formula & space group & case & measured & method & volume [Å³/atom] \\
\hline
tetragonal MgTi$_{11}$Si$_{8}$ & P4/m, No. 83 & (001) biaxial strain, ε = +1.6% & - & PET-MAD-S 1.6 (machine-learned potential) & 15.7 \\
rhombohedral Ga$_{3}$ScO$_{6}$ & R3, No. 146 & - & - & DFT (r2SCAN) & 10.1 \\
orthorhombic Hf$_{3}$SnO$_{8}$ & Immm, No. 71 & - & - & PET-OMat-S (machine-learned potential) & 12.7 \\
monoclinic SnGeSi$_{2}$O$_{8}$ & P2/m, No. 10 & (001) biaxial strain, ε = +1.2% & - & DFT (PBE) & 9.7 \\
rhombohedral Hf$_{3}$Ti$_{4}$N$_{7}$ & R-3m, No. 166 & pressurized to 8 GPa & - & SCAN & 10.0 \\
hexagonal Er$_{3}$Nd$_{5}$CoGa$_{3}$ & P6$_{3}$mc, No. 186 & - & - & DFT (PBE) & 26.8 \\
rhombohedral ZnGeN$_{2}$ & R3m, No. 160 & pressurized to 10 GPa & ZnGeN2 (Pna21) at ambient pressure: volume 11.40 Å³/atom (diffraction) & PET-OMAD-S+D3(BJ) (machine-learned potential) & 10.7 \\
monoclinic InGa$_{3}$As$_{4}$ & Cm, No. 8 & (100) biaxial strain, ε = +1.6% & - & PBE+D3(BJ) & 25.4 \\
monoclinic ZrSnGe$_{4}$Si$_{2}$O$_{16}$ & Cm, No. 8 & uniaxial strain ε = -1.6% along [001] & - & DFT (PBEsol) & 9.7 \\
ScInAl2O6 & R3 & - & - & SevenNet-0 (machine-learned potential) & 10.3 \\
orthorhombic AlB$_{3}$N$_{4}$ & Imm2, No. 44 & - & - & r2SCAN+D3(BJ) & 9.9 \\
tetragonal Pb$_{2}$SSe & P4/mmm, No. 123 & uniaxial strain ε = -2% along [001] & - & MACE-MPA-0 (machine-learned potential) & 28.4 \\
tetragonal Cs$_{3}$BrI$_{2}$ & P4/mmm, No. 123 & (001) biaxial strain, ε = +0.5% & - & DFT-LDA & 41.1 \\
orthorhombic Ir$_{2}$Se$_{3}$ & Pbcn, No. 60 & (001) biaxial strain, ε = +3% & - & SevenNet-0 (machine-learned potential) & 18.9 \\
cubic ZnS & - & uniaxial strain ε = -1% along [111] & unstrained ZnS (F-43m): volume 19.09 Å³/atom (diffraction) & DFT (PBEsol) & 19.1 \\
orthorhombic Cr$_{2}$MoO$_{9}$ & Cmmm, No. 65 & - & - & DFT (PBEsol) & 13.3 \\
monoclinic Sc$_{4}$AlN$_{5}$ & C2/m, No. 12 & - & - & r2SCAN+rVV10 & 10.7 \\
cubic Se & Pm-3m, No. 221 & - & Se (P21/c): volume 30.28 Å³/atom (diffraction) & r2SCAN+rVV10 & 22.0 \\
orthorhombic Ti$_{5}$NiBSi$_{2}$ & Amm2, No. 38 & (001) biaxial strain, ε = -1% & - & CHGNet 0.3.0 (machine-learned potential) & 13.8 \\
tetragonal BaYCu$_{2}$O$_{5}$ & P4/mmm, No. 123 & (001) biaxial strain, ε = -2.25% & - & DFT (PBE) & 12.5 \\
trigonal Zn$_{2}$SSe & P3m1, No. 156 & (0001) biaxial strain, ε = +1% & - & Stillinger-Weber (force field) & 21.7 \\
rhombohedral BaSrZr$_{2}$O$_{6}$ & R3m, No. 160 & (0001) biaxial strain, ε = +1.5% & - & MACE-MPA-0 (machine-learned potential) & 15.4 \\
monoclinic SnHfSiO$_{6}$ & P2, No. 3 & pressurized to 1.5 GPa & - & SevenNet-l3i5 (machine-learned potential) & 20.0 \\
TiSeTe & P-6m2 & +3% biaxial strain in the (0001) plane & - & rev-vdW-DF2 & 25.3 \\
β-Ti & - & - & volume 17.68 Å³/atom (298 K, diffraction) & r2SCAN+SOC & 17.2 \\
layered perovskite Na$_{2}$La$_{2}$Ti$_{3}$O$_{10}$ & - & - & volume 12.36 Å³/atom (diffraction) & DFT (r2SCAN) & 12.4 \\
orthorhombic Hf$_{3}$ZrTiN$_{5}$ & Imm2, No. 44 & (001) biaxial strain, ε = +1.5% & - & DFT (PBE) & 11.6 \\
hexagonal Sn$_{3}$Sb$_{4}$ & P6$_{3}$/m, No. 176 & pressurized to 3 GPa & - & DFT (PBEsol) & 25.3 \\
trigonal Zn$_{2}$SeTe & P3m1, No. 156 & (11-20) biaxial strain, ε = -0.5% & - & PBEsol+U & 24.3 \\
Bi4O3S3 & C2 & - & - & PBE+D3(BJ) & 20.7 \\
monoclinic GeSi$_{2}$N$_{4}$ & P2$_{1}$/m, No. 11 & (100) biaxial strain, ε = +1% & - & DFT (PBE) & 11.4 \\
In4NPSb2 & R3m & - & - & optB88-vdW & 28.8 \\